Simulation summary

vdW-DF-cx run on haydeeite (Cu3Mg(OH)6Cl2) finished: volume = 11 Å3/atom [experimental value: volume = 10.88 Å³/atom (293 K, diffraction)]
r²SCAN+D3 run on monoclinic HfO2 in P21/c finished: volume = 11 Å3/atom [experimental value: volume = 11.53 Å³/atom (diffraction)]
PET-MAD (a learned potential that was trained on r²SCAN), at its own relaxed structure and not DFT's run on beta-GaS in P63/mmc finished: volume = 22 Å3/atom [experimental value: volume = 21.57 Å³/atom (diffraction)]
DFT (PBEsol) run on FeB-type TiSi in Pnma finished: volume = 15 Å3/atom
DFT (r2SCAN) run on NbCo3 intermetallic in P63mc, #186 finished: volume = 13 Å3/atom
SCAN run on YPtSb in F-43m finished: volume = 23 Å3/atom [experimental value: volume = 23.05 Å³/atom (diffraction)]
BEEF-vdW run on K3B6O10Cl in R3m finished: volume = 14 Å3/atom [experimental value: volume = 12.91 Å³/atom (293 K, diffraction)]
revPBE+D3 run on AuCu3-type UAl3 finished: volume = 18 Å3/atom [experimental value: volume = 19.23 Å³/atom (diffraction)]
HSE06+D3 run on cotunnite-type SrH2 in Pnma finished: volume = 14 Å3/atom [experimental value: volume = 14.93 Å³/atom (293 K, diffraction)]
AM05 run on anglesite (PbSO4) finished: volume = 14 Å3/atom
vdW-DF2 run on Sc5Sn3 in P63/mcm finished: volume = 25 Å3/atom [experimental value: volume = 22.85 Å³/atom (diffraction)]
hybrid DFT (HSE06) run on Pt2B in P63/mmc finished: volume = 13 Å3/atom